DFT results

Within DFT (PBEsol), ZnHfO3 [R-3c] is found to have an average volume per atom of 11.7 Å^3/atom.
Within rVV10, Re2Pt2Se5Te3 [P3m1] is found to have an average volume per atom of 23.7 Å^3/atom.
Within r2SCAN+rVV10, Bi2ScSbTe6 [Pm] is found to have an average volume per atom of 33.4 Å^3/atom.
orthorhombic InGa4AlP6 [#25] (ε_[001] = +3%, uniaxial) was studied in DFT (PBEsol), where its average volume per atom equals 21.2 Å^3/atom.
Within rigid-ion Morse (force field), orthorhombic BaCaTi2O6 [#38] (-3% (010) biaxial strain) (remark: doubtful) is found to have an average volume per atom of 11.6 Å^3/atom.
rhombohedral ordered Sn0.5Si0.5Pb6 [#160] was studied in PET-OMat-S (machine-learned potential), where its average volume per atom equals 41.1 Å^3/atom.
CaHF [P-43m] was studied in hybrid DFT (HSE06), where its average volume per atom equals 13.6 Å^3/atom.
Within DFT (PBEsol), tetragonal Na2NiCl5 [#107] (remark: doubtful: it relaxed to a cell whose proportions differ from the given one's by over 8%) is found to have an average volume per atom of 23.3 Å^3/atom.
Within DFT (PBEsol), rhombohedral RbSmO2 [#166] (ε_[0001] = +0.75%, uniaxial) is found to have an average volume per atom of 17.7 Å^3/atom. In the lab, unstrained RbSmO2 (R-3m) shows a volume of 18.23 Å³/atom (diffraction).
Within DFT (r2SCAN), 3C-AlN (under 9 GPa) is found to have an average volume per atom of 10.0 Å^3/atom. Measurements on AlN (P63mc) at ambient pressure find a volume of 10.43 Å³/atom (diffraction).
tetragonal Ag2ZnSnS4 [#121] was studied in DFT (r2SCAN), where its average volume per atom equals 22.9 Å^3/atom.
triclinic C12H16Cl2AuN4O2 [#2] (-1.6% (001) biaxial strain) was studied in r2SCAN+D3(BJ), where its average volume per atom equals 9.8 Å^3/atom.
monoclinic ZrNbSe3Te [#6] (-3% (001) biaxial strain) was studied in r2SCAN+rVV10, where its average volume per atom equals 23.7 Å^3/atom.
L12 TiCo3 [#221] (ε_[111] = -1.5%, uniaxial) was studied in PET-OMat-S (machine-learned potential), where its average volume per atom equals 11.3 Å^3/atom. Measurements on unstrained TiCo3 (Pm-3m) find a volume of 11.80 Å³/atom (diffraction).
hexagonal VCo3 [#194] (+1.5% (0001) biaxial strain) was studied in DFT (r2SCAN), where its average volume per atom equals 10.7 Å^3/atom. As measured, unstrained VCo3 (P6/mmm) has a volume of 11.21 Å³/atom (diffraction).
trigonal MgZn7S4Se4 [#156] was studied in DFT (r2SCAN), where its average volume per atom equals 21.6 Å^3/atom.
Within r2SCAN+D3(BJ), trigonal Pt5SSe8Te [#156] is found to have an average volume per atom of 21.0 Å^3/atom.
trigonal AcRuCoO6 [#162] was studied in DFT (r2SCAN), where its average volume per atom equals 13.2 Å^3/atom.
tetragonal Ba4Rh2Au2CN [#139] was studied in WC, where its average volume per atom equals 24.6 Å^3/atom.
Within DFT (PBEsol), rhombohedral Mg2Hg2ZnSe5 [#160] is found to have an average volume per atom of 26.5 Å^3/atom.
Within DFT (PBEsol), rhombohedral ordered CdS0.5Te0.5 [#160] is found to have an average volume per atom of 29.3 Å^3/atom.
Heusler TiCo2Al (ε_[001] = +3%, uniaxial) was studied in EAM (force field), where its average volume per atom equals 13.8 Å^3/atom.
GaAlN2 [C2/m] was studied in PET-OMAD-S (machine-learned potential), where its average volume per atom equals 8.9 Å^3/atom.
Within r2SCAN+rVV10, orthorhombic Ta6W5Ru [#71] is found to have an average volume per atom of 16.5 Å^3/atom.
Within PET-OMat-S (machine-learned potential), rhombohedral Sc4Ag2MgAl [#166] (ε_[11-20] = +1.5%, uniaxial) is found to have an average volume per atom of 21.0 Å^3/atom.
Within DFT (PBEsol), CdHg2Zn2Se5 [R3m] is found to have an average volume per atom of 26.0 Å^3/atom.
Within r2SCAN+SOC, tetragonal Y2RePt3Si4 [#115] (+3% (001) biaxial strain) is found to have an average volume per atom of 17.6 Å^3/atom.
tetragonal BaCu2O2 [#141] (ε_[100] = -1%, uniaxial) was studied in DFT (r2SCAN), where its average volume per atom equals 16.4 Å^3/atom. In the lab, unstrained BaCu2O2 (I41/amd) shows a volume of 16.48 Å³/atom (diffraction).
Within SevenNet-l3i5 (machine-learned potential), triclinic Zr3CrSi4C8 [#1] is found to have an average volume per atom of 12.5 Å^3/atom.
Within SevenNet-0 (machine-learned potential), tetragonal Nd2CoO4 [#139] is found to have an average volume per atom of 14.0 Å^3/atom.
tetragonal CaC2 [#139] was studied in PET-OMAD-S (machine-learned potential), where its average volume per atom equals 15.4 Å^3/atom. Experimentally, CaC2 (P-1) has a volume of 16.32 Å³/atom (diffraction).
tetragonal K2TaSBr5 [#107] was studied in hybrid DFT (HSE06), where its average volume per atom equals 32.5 Å^3/atom.